crystal; symmetry; case; theory; remark; result; expt.
InSc4N5; I4/m, no. 87; -; PBE; -; ΔHf -1.5 eV per atom; -
VNb3N4; P-6m2, no. 187; -; PBE; doubtful: it includes the strain energy of another functional's geometry; ΔHf -1.3 eV per atom; -
Cd4SSeTe2; R3m; -; PET-OMat-S (machine-learned potential); -; ΔHf -0.5 eV per atom; -
MoSe2; P21/m; sheet, 1 layer; rev-vdW-DF2; -; ΔHf -0.5 eV per atom; -
MnCl2 (manganous chloride); C2/m, no. 12; -; LDA; -; "theoretical largest spacing between adjacent energy levels near the Fermi level 1.454 eV; theoretical ε(lowest unoccupied) − ε(highest occupied) 1.454 eV"; -
TaNO; C2/m; (100) surface, 12.4 Å film; SevenNet-l3i5 (machine-learned potential); -; γ_surf 0.9 J/m2; -
WRuO5(010) slab; Amm2, no. 38; 9.8 Å thick; LDA; -; work function 5.5 eV; -
MgO (magnesium monoxide); Fm-3m, no. 225; -; LDA; -; V/N 9 A^3/atom; volume = 9.34 Å³/atom (diffraction)
KAuF4 (potassium tetrafluoroaurate(III)); I4/mcm, no. 140; O-for-F substitution (OF), site fraction 1/16; PBEsol; -; "net spin magnetisation per cell 1.001 μ_B; largest atomic spin magnetic moment 0.638 μ_B"; -
Cu2SrGe2(100) slab; I4/mmm, no. 139; 8.4 Å thick; PBE; doubtful; N(E) within ~0.2 eV of EF 0.418 states/eV per atom; -
H-lanthanum orthoborate(010) slab; P2_1/m, no. 11; 10.3 Å thick; PBE; -; conduction band minimum below the vacuum level 2.6 eV; -
PbSiC2(11-20) slab; R3m, no. 160; 3.4 Å thick; PBE; -; conduction band minimum below the vacuum level 4.2 eV; -
WMoS2Se2; -; Cl substituting for Se in a sheet, under +2.25% of biaxial strain in its plane, 8.33% Cl; PBEsol; -; "distance between the outermost atomic planes 3.301 angstrom; average distance from the dopant site to its 3 nearest neighbors 2.467 angstrom; change in the in-plane area per atom 0.000 %"; -
InGa2Sb2As; P3m1; (11-20) surface, 4.3 Å film; PBE; -; theoretical band gap 1.3 eV; -
Pb3MgI8; P2/m, no. 10; -; PET-OMat-S+D3(BJ) (machine-learned potential); -; bulk modulus K 14 GPa; -
Ni3Nb; Pmmn, no. 59; neutral missing Ni atom (VNi) (site 2 of 2), supercell of 32 atoms; r2SCAN; -; N(E) within ~0.4 eV of EF 0.645 states/eV per atom; -
SrFe2As2 (strontium iron arsenide); I4/mmm, no. 139; (100) slab, 6.0 Å thick; SevenNet-0 (machine-learned potential); -; γ_surf 1.1 J/m2; -
monoclinic HfO2; P21/c; (001) surface, 10.3 Å film; BLYP; doubtful: it includes the strain energy of another functional's geometry; γ_surf 1.1 J/m2; -
ReMoS2Te2; Imm2, no. 44; neutral missing Re atom (VRe), supercell of 24 atoms; r2SCAN; -; N(E) within ~0.4 eV of EF 0.379 states/eV per atom; -
MoTaS4; -; P-for-S substitution (PS) (next to 1 Mo and 2 Ta) in a sheet, 12.5% P-doped; PBE; -; "distance between the outermost atomic planes 3.203 angstrom; average distance from the dopant site to its 3 nearest neighbors 2.451 angstrom; change in the in-plane area per atom 0.192 %"; -
WMoS3Te; Pm; -; r2SCAN+D3(BJ); -; "cell length a 5.611 angstrom; unit cell dimension b 3.264 angstrom; c lattice constant 6.792 angstrom; density ρ 6.974 g cm⁻³; ⟨dNN⟩ 2.448 angstrom; conventional unit cell angle β 105.5 deg"; -
AlV4C3 MAX phase; P6_3/mmc, no. 194; B-for-C substitution (B(C)) (site 2 of 2), 5.56% B-doped; PBE; -; "cell length a 2.922 angstrom; c lattice constant 22.80 angstrom; average distance from the dopant site to its 6 nearest neighbors 2.125 angstrom; atomic volume change ΔΩ/Ω0 0.270 %"; -
orthorhombic cupric telluride; -; -; rVV10; -; N(E) within ~0.4 eV of EF 0.442 states/eV per atom; -
TaSiC2; R3m, no. 160; -; PBE; -; "N(E) within ~0.2 eV of EF 0.391 states/eV per atom; mean Fermi speed 3.644 10⁵ m/s"; -